Hf4AuCu (C2/m, no. 12) was studied in DFT (PBE), where its shortest interatomic distance d_min equals 2.890 angstrom.

Within MACE-MPA-0 (machine-learned potential), a neutral vacancy on the O sublattice (VO) in B3 ZnO (32-atom supercell, O-rich conditions) is found to have an E_f of 4.26 eV.

Zn substituting for In (site 1 of 2) in GaInAs2 (P3m1) (1 in 8) was studied in PET-OMat-S (machine-learned potential), where its substitution energy E_sub equals 0.13 eV.

Within DFT (PBEsol), the (10-10) surface of CrPtTe4 (P-3m1) (13.7 Å film) is found to have a surface formation energy of 0.79 J m⁻².

a (100)-oriented Ga2PAs surface (Pmn2_1, no. 31) (4.0 Å thin film) was studied in revPBE+D3(BJ), where its E_vac − E_CBM equals 3.64 eV.

Within DFT (PBE), Hg at the Ir position (HgIr) in A15 Ti3Ir (Pm-3n, no. 223) (on 1 of 8 sublattice sites) is found to have an electronic DOS in a window of about ±0.4 eV centered on the Fermi energy of 1.289 states/eV per atom.

Within HSE06 hybrid DFT, a nanosheet of AlBN2 is found to have an E_vac − E_CBM of 1.63 eV.

RhPtNiAl3 (Amm2, no. 38) was studied in DFT (PBEsol), where its enthalpy of formation equals -0.88 eV per atom.

Within DFT (PBEsol), HfZrO4 (P21/m) is found to have an enthalpy of formation of -3.53 eV per atom.

W substituting for Hf in Ti2HfCN2 (P3m1) (1 in 4) was studied in DFT (PBE), where its electronic DOS in a window of about ±0.4 eV centered on the Fermi energy equals 0.380 states/eV per atom.

CdSb-type ZnSb was studied in PET-OMAD-S (machine-learned potential), where its average volume per atom equals 23.7 Å³/atom. Experimentally, ZnSb (Pbca) has a volume of 24.41 Å³/atom (diffraction).

Within DFT (PBE), a neutral N interstitial in delta′-NbN (P63/mmc) (36-atom cell) is found to have a largest atomic shift in the host crystal of 0.653 angstrom.

N at the O position (NO) in rutile WO2 (12.5% N-doped) was studied in LAK, where its electronic DOS in a window of about ±0.4 eV centered on the Fermi energy equals 0.320 states/eV per atom.

Within DFT (PBEsol), the (11-20) surface of In2AlAs3 (P3m1) (4.2 Å film) is found to have a surface formation energy of 0.50 J m⁻².

A nanosheet of CuClBr (Cm, no. 8) (N = 5 layers) was studied in PBE+D3(BJ), where its average nearest-neighbor distance equals 2.332 angstrom, its thickness excluding van der Waals radii equals 25.82 angstrom and its average layer spacing d_avg equals 5.736 angstrom.

Within r2SCAN meta-GGA, a (010)-oriented In2ScAlN4 surface (Cm, no. 8) (5.2 Å thin film) is found to have an E_vac − E_CBM of 3.79 eV.

Within DFT (PBEsol), Ti2WGe6 (C222, no. 21) is found to have an electronic DOS in a window of about ±0.4 eV centered on the Fermi energy of 0.348 states/eV per atom.

Sc3GaB5Al3N12 (P31m, no. 157) was studied in MACE-MPA-0 (machine-learned potential), where its average volume per atom equals 9.5 Å³/atom.

Within PET-OMAD-S (machine-learned potential), SnSi4C5 (Cm, no. 8) is found to have a transverse elastic wave velocity in the polycrystal of 5.804 km/s and a θD from the mean sound velocity of 850.1 K.

MgTaVO6 (Amm2) was studied in DFT (PBEsol), where its mean electronic dielectric constant ε∞ equals 3.338 and its polarization-averaged long-wavelength refractive index equals 1.827.

Within LAK, the (11-20) surface of Cd2SSe (P3m1) (10.5 Å film) is found to have an ionisation energy of 6.24 eV.

A neutral vacancy on the Cu sublattice (VCu) in NiCu2 (Immm, no. 71) (27-atom supercell) was studied in DFT-LDA, where its electronic DOS in a window of about ±0.4 eV centered on the Fermi energy equals 0.922 states/eV per atom.

Within DFT (PBE), a neutral vacancy on the Pd sublattice (VPd) in PdHf2 (Fm-3m, no. 225) (24-atom supercell) is found to have an electronic DOS in a window of about ±0.4 eV centered on the Fermi energy of 1.351 states/eV per atom.

Within PBE+D3, the (010) surface of SnGe2 (Imm2) (12.8 Å film, hydrogen-capped) (remark: doubtful: the gap is so narrow that the bands may be crossed or inverted) is found to have a theoretical band gap of 0.08 eV.

A sheet of Sn4Se3S5 (Cm) (2 layers) was studied in DFT-LDA (remark: doubtful), where its E_vac − E_CBM equals 5.52 eV.

Within SevenNet-0 (machine-learned potential), a (11-20)-oriented wurtzite CdO surface (P6_3mc, no. 186) (7.3 Å thin film) is found to have a surface formation energy of 0.64 J m⁻². Experimentally, CdO (Fm-3m) has a mean surface energy of 0.5 J/m² (rough surface enthalpy from heat of dissolution of powder, heat of solution calorimetry).

The (010) surface of AuIn2Sn2 (Fmm2) (9.7 Å film) was studied in DFT (PBE), where its electronic DOS in a window of about ±0.2 eV centered on the Fermi energy equals 0.433 states/eV per atom.

a (110)-oriented HfTiC2 surface (P4/mmm, no. 123) (4.5 Å thin film) was studied in DFT (PBEsol), where its surface formation energy equals 1.95 J m⁻².

A neutral N-on-P antisite (NP) in Ga2Al2N3P (Cm, no. 8) (32-site supercell, all Δμ = 0 relative to the elemental phases) was studied in PET-MAD-S 1.6 (machine-learned potential), where its E_f equals -2.53 eV.

A sheet of As2Se3 (P21/c) (1 layer) was studied in PBE+D3(BJ), where its ionisation energy equals 5.22 eV.

Cs2MgTiBr6 (P-3m1, no. 164) was studied in DFT (PBE), where its theoretical band gap equals 0.00 eV.

Within DFT (PBEsol), a (110)-oriented RuNiAl2 surface (P4/mmm, no. 123) (4.2 Å thin film) is found to have an electronic DOS in a window of about ±0.2 eV centered on the Fermi energy of 0.754 states/eV per atom.